DFT results

V4CrFe (P4/mmm, tetragonal), +2% equibiaxial strain in (001), other strain components zero
functional: PET-OMAD-S (machine-learned potential)
energy relative to the unstrained cell: 14.03 meV/atom
mean in-plane stress, positive in tension: 9.005 GPa

Ta2O5 (C2/m), at 12 GPa
functional: B1WC
calculated smallest direct gap: 3.488 eV
lab value: Ta2O5 (Amm2) at ambient pressure: band gap 4.0 eV (powder, diffuse reflectance)

Sc2InAlN4 (Cmmm, orthorhombic)
functional: DFT (LDA)
calculated band gap: 0.8 eV

Sc2TiZnN (P4/mmm, tetragonal)
functional: optB88-vdW
density of states within about 0.4 eV of the Fermi level: 0.630 states/eV per atom